r²SCAN run on CsSnI2Br (Pmmm), started as Pmmm finished: lattice constant a = 4.576 Å, lattice constant b = 5.756 Å, lattice constant c = 8.405 Å, density = 4.390 g/cm³, mean distance to the nearest neighbour = 3.268 Å, shortest distance from Sn to another atom = 2.878 Å
r²SCAN run on NbCo2NiSi5 (P3m1), +1.5% uniaxial strain along [1-100] finished: lattice constant a = 3.867 Å, lattice constant c = 9.488 Å, density = 5.594 g/cm³, mean distance to the nearest neighbour = 2.317 Å, shortest distance from Si to its first shell of neighbours = 2.274 Å, longest distance from Si to its first shell of neighbours = 2.802 Å
HSE06 run on ordered Ga0.625Al0.375P (Amm2), -2% uniaxial strain along [001] finished: lattice constant a = 3.889 Å, lattice constant b = 15.56 Å, lattice constant c = 10.71 Å, density = 3.472 g/cm³, mean distance to the nearest neighbour = 2.359 Å, shortest distance from Ga to its first shell of neighbours = 2.360 Å
HSE06 run on KAg3ZrSe2S2 (Cmm2), +2% biaxial strain in the (001) plane finished: lattice constant a = 8.864 Å, lattice constant b = 9.582 Å, lattice constant c = 6.283 Å, density = 4.207 g/cm³, mean distance to the nearest neighbour = 2.590 Å, shortest distance from Se to its first shell of neighbours = 2.542 Å
HSE06 run on MnTiCl6 (R-3) finished: lattice constant a = 6.207 Å, lattice constant c = 16.72 Å, density = 2.817 g/cm³, mean distance to the nearest neighbour = 2.365 Å
r²SCAN run on CoPtNi6Si8 (Pm), -2% biaxial strain in the (001) plane finished: lattice constant a = 5.561 Å, lattice constant b = 3.300 Å, lattice constant c = 10.50 Å, density = 7.162 g/cm³, mean distance to the nearest neighbour = 2.267 Å, shortest distance from Ni to its first shell of neighbours = 2.247 Å
r²SCAN run on Hf2Ti2C3 (C2/m) finished: lattice constant a = 10.70 Å, lattice constant b = 3.221 Å, lattice constant c = 5.430 Å, density = 8.918 g/cm³, mean distance to the nearest neighbour = 2.167 Å, β of the conventional cell = 103.5 °
PBEsol run on Ba2CrNbO6 (Fm-3m), +1.6% uniaxial strain along [111] (remark: not the ground state) finished: lattice constant a = 8.010 Å, density = 6.666 g/cm³, mean distance to the nearest neighbour = 2.164 Å, shortest distance from Ba to its first shell of neighbours = 2.813 Å, longest distance from Ba to its first shell of neighbours = 2.854 Å, mean transverse strain = -0.381 %; vs experiment: unstrained Ba2CrNbO6 (Fm-3m): a = 8.055 Å (powder, Rietveld refinement)
r²SCAN+D3(BJ) run on IrO2 (R-3m) finished: lattice constant a = 3.137 Å, lattice constant c = 12.49 Å, density = 10.50 g/cm³, mean distance to the nearest neighbour = 2.018 Å; vs experiment: IrO2 (tetragonal, P42/mnm): density = 11.66 g/cm³
r²SCAN run on HfTiW2Si2 (Amm2) finished: lattice constant a = 3.391 Å, lattice constant b = 4.515 Å, lattice constant c = 12.31 Å, density = 11.46 g/cm³, mean distance to the nearest neighbour = 2.549 Å
HSE06+D3 run on YLuCl2Br4 (C2) finished: lattice constant a = 7.097 Å, lattice constant b = 11.96 Å, lattice constant c = 6.972 Å, density = 3.886 g/cm³, mean distance to the nearest neighbour = 2.685 Å, β of the conventional cell = 109.0 °
HSE06 run on InTaO4 (Cmcm), -0.8% biaxial strain in the (001) plane finished: lattice constant a = 5.939 Å, lattice constant b = 8.861 Å, lattice constant c = 6.755 Å, density = 6.723 g/cm³, mean distance to the nearest neighbour = 1.881 Å, shortest distance from Ta to its first shell of neighbours = 1.803 Å